DFT results

Task: estimate the LDA result for PdCo3Au3In5 (space group P3m1).
Answer: E_f 0.01 eV atom⁻¹

Q: What does MACE-MPA-0 (machine-learned potential) give for ZrMoN₂ (space group R3̄m, no. 166)?
A: The E_f is -0.90 eV atom⁻¹.

Task: estimate the HSE06 result for Pd₂NiIn (space group P4/mmm, no. 123).
Answer: E_f -0.47 eV atom⁻¹

Task: estimate the r2SCAN result for MgCu2TiS4 (space group I-4).
Answer: E_f -1.08 eV atom⁻¹

Task: estimate the RPA@PBEsol result for Fe3Si (space group Fm-3m) (spins ferromagnetic) (remark: doubtful: it includes the strain energy of another functional's geometry).
Answer: E_f -0.22 eV atom⁻¹
Experimentally, Fe3Si (Fm-3m) has a formation enthalpy of -103 kJ/mol, or -0.267 eV per atom (at 298 K, by metal solution calorimetry).

Task: estimate the WC result for NbCu₂ (space group Immm, no. 71).
Answer: E_f 0.12 eV atom⁻¹

Q: What does r2SCAN give for BaScTi₂O₆ (space group P4/mmm, no. 123)?
A: The E_f is -3.25 eV atom⁻¹.

Task: estimate the RPA@r2SCAN result for TiAuTl2 (space group P4/mmm).
Answer: E_f 0.03 eV atom⁻¹

Task: estimate the LDA result for Cs₂ZrI₃Cl₃ (space group Fmm2, no. 42) (remark: doubtful: it includes the strain energy of another functional's geometry).
Answer: E_f -1.86 eV atom⁻¹

Q: What does LAK give for In₄Se₃S₂ (space group C2/m, no. 12) (remark: doubtful: it includes the strain energy of another functional's geometry)?
A: The E_f is -0.63 eV atom⁻¹.

Q: What does PBEsol give for BaSrIn₂P₂ (space group P3̄m1, no. 164)?
A: The E_f is -0.65 eV atom⁻¹.

Task: estimate the MACE-MPA-0 (machine-learned potential) result for CaMg₆Pr (space group P6̄m2, no. 187).
Answer: E_f -0.07 eV atom⁻¹

Q: What does BEEF-vdW give for CdSc₂Zr (space group P4/mmm, no. 123)?
A: The E_f is -0.15 eV atom⁻¹.

Q: What does r2SCAN give for V₂Pt₆B (space group Fm3̄m, no. 225)?
A: The E_f is -0.40 eV atom⁻¹.

Q: What does PBEsol give for AgHg2GaS4 (space group I-42m)?
A: The E_f is -0.37 eV atom⁻¹.

Q: What does rev-vdW-DF2 give for In3AlNAs3 (space group P3m1) (remark: doubtful: it includes the strain energy of another functional's geometry)?
A: The E_f is -0.07 eV atom⁻¹.